compound	symmetry	system	theory	remark	result	experiment
Ru (ruthenium)	-	(10-10) film, about 12 Å thick, with cobalt in place of the outermost ruthenium	AM05	-	DOS within ~0.2 eV of EF 1.218 states/eV per atom; near-EF spin polarization -9.76 %; maximum site-projected spin moment 1.625 Bohr magnetons	-
Sr₂HfSnO₆	I4/m	-	MACE-MPA-0 (machine-learned potential)	-	volume per atom 13.8 Å³/atom	-
SrI₂ (strontium iodide)	Pnma	(100) facet, 12.6 Å slab	DFT (PBE)	-	⟨dNN⟩ 3.341 Å; slab thickness between the outermost nuclei 9.780 Å; minimum distance between any two atoms 3.283 Å	-
ZrGeO₄ (zirconium germanate)	I4₁/a	(001) facet, 10.5 Å slab	DFT (PBEsol)	-	EA 3.77 eV	-
CdInAlO4	R3m	(11-20) surface, 8.4 Å film	DFT (PBE)	-	γ_surf 0.76 J/m^2	-
NbP (niobium phosphide)	I4₁md	neutral lithium in an interstitial position, P-rich limit, 36-atom supercell	PET-OMat-S (machine-learned potential)	-	formation energy E_f 1.01 eV	-
D019 Ti₃Sn	-	(0001) facet, 4.8 Å slab	DFT (PBE)	-	DOS within ~0.2 eV of EF 2.054 states/eV per atom	-
MoAlB MAB phase	Cmcm	(001) surface, 7.7 Å film	PET-OMAD-S (machine-learned potential)	-	γ_surf 2.84 J/m^2	-
Hg₃S₂Se	Cm	-	PET-OMAD-S (machine-learned potential)	-	volume per atom 26.4 Å³/atom	-
3R-NbSe2	R3m	sheet, 1 layer	PBE+D3(BJ)	-	workfunction 5.51 eV	NbSe2 (P63/mmc): work function = 5.9 eV
K₂HfF₆ (potassium hexafluorohafnate)	C2/c	-	DFT (PBE)	doubtful: it includes the strain energy of another functional's geometry	E_form -3.43 eV per atom	-
Ga₂AlAs₃	P3m1	(11-20) facet, 4.1 Å slab	DFT (PBE)	-	⟨dNN⟩ 2.431 Å; slab thickness between the outermost nuclei 2.554 Å; minimum distance between any two atoms 2.419 Å	-
PbS (lead(II) sulfide)	-	(001) film, about 12 Å thick, with tin in place of the outermost lead	rev-vdW-DF2	-	computed minimum direct energy gap 1.154 eV	-
Ag₂Cu₂Al	I4mm	neutral aluminum antisite on the copper site (13-fold site), 25-atom supercell, referenced to the pure elements	PET-MAD-S 1.6 (machine-learned potential)	-	formation energy E_f -0.53 eV	-
ordered In₀.₅Ga₀.₅Sb	P3m1	(11-20) facet, 4.5 Å slab	r2SCAN+D4	-	EA 3.73 eV	-
WIrO₄	Cmmm	(100) facet, 6.5 Å slab	DFT (r2SCAN)	-	DOS within ~0.2 eV of EF 0.514 states/eV per atom	-